| compound | space group | case | theory | remark | result | observed |
|---|---|---|---|---|---|---|
| Al3 As1 Sb2 | P3m1, No. 156 | biaxially strained by -3% in the (10-10) plane, cell otherwise fixed | GGA-PBE | - | CBM effective mass 0.13 m_0 | - |
| chalcopyrite CuAlS2 | I-42d, No. 122 | uniaxial strain ∥ [001]: +1% | GGA-PBE | - | V/N 18.9 Å^3/atom | unstrained CuAlS2 (I-42d): volume 18.57 Å³/atom (diffraction) |
| MnFe5 | P-3m1 | +0.75% biaxial strain in the (0001) plane | MACE-MPA-0 (machine-learned potential) | - | V/N 11.7 Å^3/atom | - |
| Nb1 O6 Pb2 Ti1 | P4/mmm, No. 123 | - | WC | - | enthalpy of formation -2.34 eV per atom | - |
| Hf1 N6 Nb5 | P-6m2, No. 187 | - | GGA-PBE | - | density of electronic states g(E) within roughly 0.4 eV on either side of the Fermi level 0.247 states/eV per atom | - |
| In1 N4 Sc2 Y1 | I-4m2, No. 119 | ε_biax = +1.2% in the (110) plane | PET-OMat-S (machine-learned potential) | - | V/N 13.0 Å^3/atom | - |
| tetragonal gamma-LiAlO2 | - | ε_biax = +1% in the (001) plane | HSEsol | - | calculated smallest direct gap 6.290 eV | - |
| corundum-type Ga2O3 | - | uniaxial strain ∥ [0001]: +2% | PET-OMAD-S (machine-learned potential) | - | elastic strain energy 3.275 meV atom⁻¹; uniaxial stress σ (positive in tension) 5.361 GPa | - |
| Ga2 In4 S1 Se5 | - | nanosheet, isotropic in-plane strain of -1.5% | GGA-PBEsol | doubtful | ionization potential (IP) 6.07 eV | - |
| cubic KTaO3 | - | - | r²SCAN | - | elastic Debye temperature θ_D 621.4 K | Debye temperature 594 K (cubic perovskite, from elastic constants) |
| Bi1 Sb1 Se1 Te2 | R3m, No. 160 | - | PBEsol+D3(BJ) | - | shear modulus (VRH average) 28.40 GPa; Hill-averaged Young's modulus 70.93 GPa; stiffness matrix element C11 93.23 GPa; stiffness matrix element C12 22.78 GPa; stiffness matrix element C13 33.80 GPa; stiffness matrix element C33 60.87 GPa | - |
| Cd1 Cl1 H1 O1 | P63mc, No. 186 | - | GGA-PBE | - | min. optical phonon freq. at Γ (imag. as negative) 10.50 1/cm; relative permittivity ε_r (electronic contribution, averaged over directions) 3.470; long-wavelength index of refraction (isotropic average) 1.863; extraordinary minus ordinary refractive index -0.119 | - |
| Ta1 Ti1 | Cmmm, No. 65 | - | GGA-PBE | without LO-TO splitting | highest Γ-point phonon frequency 172 1/cm | - |
| Cr1 Fe1 O4 | - | nanosheet, -1.5% in-plane uniaxial strain perpendicular to the shortest lattice vector | GGA-PBE | - | density of electronic states g(E) within roughly 0.2 eV on either side of the Fermi level 0.988 states/eV per atom; degree of spin polarisation around E_F -13.90 %; largest atomic spin magnetic moment 2.086 μB; elastic strain energy 1.259 meV atom⁻¹; uniaxial stress (tension positive) -1.394 N/m | - |
| Co1 Fe1 Gd1 Ge2 | I-4m2, No. 119 | - | SevenNet-l3i5 (machine-learned potential) | - | stiffness matrix element C44 54.76 GPa | - |
| half-Heusler LuNiSb | F-43m, No. 216 | - | PET-OMat-S (machine-learned potential) | - | enthalpy of formation -0.88 eV per atom | - |